Calculated properties

Task: estimate the DFT (r2SCAN) result for Sr3SiO in Imma (remark: without LO-TO splitting).
Answer: highest zone-center phonon frequency 355 cm⁻¹

Task: estimate the DFT (r2SCAN) result for AgCuAl2O4 in P-6m2, #187 (-2.4% biaxial strain in the (0001) plane) (remark: without LO-TO splitting).
Answer: highest zone-center phonon frequency 866 cm⁻¹

Task: estimate the DFT (r2SCAN) result for PtAg3 in Pm-3m, #221 (+3% uniaxial strain along [111], other dimensions held) (remark: doubtful: differences from other cells or methods may come from unequal k-meshes, smearings or other settings; without LO-TO splitting).
Answer: highest zone-center phonon frequency 167 cm⁻¹

Task: estimate the DFT (r2SCAN) result for CoPt2Ni in P2/m, #10 (+1.2% biaxial strain in the (001) plane) (remark: without LO-TO splitting).
Answer: highest zone-center phonon frequency 240 cm⁻¹

Q: What does DFT (r2SCAN) give for CaMg2Bi2 in P-3m1, #164 (remark: without LO-TO splitting)?
A: The highest zone-center phonon frequency is 240 cm⁻¹.

Task: estimate the hybrid DFT (HSE06) result for TiTaW6 in Amm2 (remark: without LO-TO splitting).
Answer: highest zone-center phonon frequency 312 cm⁻¹

Task: estimate the hybrid DFT (HSE06) result for Nb3B4 in Immm, #71 (remark: without LO-TO splitting).
Answer: highest zone-center phonon frequency 767 cm⁻¹

Q: What does DFT (PBEsol) give for Cs2AuCdI in P4/nmm, #129 (at 4 GPa) (remark: without LO-TO splitting)?
A: The highest zone-center phonon frequency is 132 cm⁻¹.

Q: What does DFT (PBEsol) give for MgCd2Sn in P4/mmm (remark: without LO-TO splitting)?
A: The highest zone-center phonon frequency is 187 cm⁻¹.

Q: What does rVV10 give for OsOI2 in Immm, #71 (remark: without LO-TO splitting)?
A: The highest zone-center phonon frequency is 737 cm⁻¹.

In experiments on Si0.5Ge0.5 (diamond-type random alloy, Fd-3m), the highest zone-centre phonon is 490 cm⁻¹ (film, 300 K, Raman scattering).
Q: What does DFT (r2SCAN) give for zinc-blende Si0.5Ge0.5 in F-43m, #216 (at 3 GPa) (remark: without LO-TO splitting)?
A: The highest zone-center phonon frequency is 429 cm⁻¹.

Task: estimate the DFT (PBEsol) result for ordered Cd0.25Zn0.75Se0.25Te0.75 in R3m, #160 (at 2 GPa) (remark: without LO-TO splitting).
Answer: highest zone-center phonon frequency 229 cm⁻¹

Task: estimate the DFT (PBEsol) result for ordered Zn1.5Hg0.5WO4 in P1, #1 (remark: without LO-TO splitting).
Answer: highest zone-center phonon frequency 893 cm⁻¹

When unstrained CoSi (P213) is measured, the highest zone-centre phonon is 420 cm⁻¹ (single crystal, infrared reflectivity).
Q: What does GFN1-xTB (tight binding) give for CoSi (cobalt monosilicide) in Pnma, #62 (-1.2% biaxial strain in the (001) plane) (remark: doubtful: it relaxed to a cell whose proportions differ from the given one's by over 8%; without LO-TO splitting)?
A: The highest zone-center phonon frequency is 423 cm⁻¹.

Q: What does DFT (r2SCAN) give for Ga2AlN2Sb in Cm, #8 (remark: without LO-TO splitting)?
A: The highest zone-center phonon frequency is 713 cm⁻¹.

Task: estimate the MACE-MPA-0 (machine-learned potential) result for In2MnZnF6 in Fm-3m, #225 (remark: without LO-TO splitting).
Answer: highest zone-center phonon frequency 422 cm⁻¹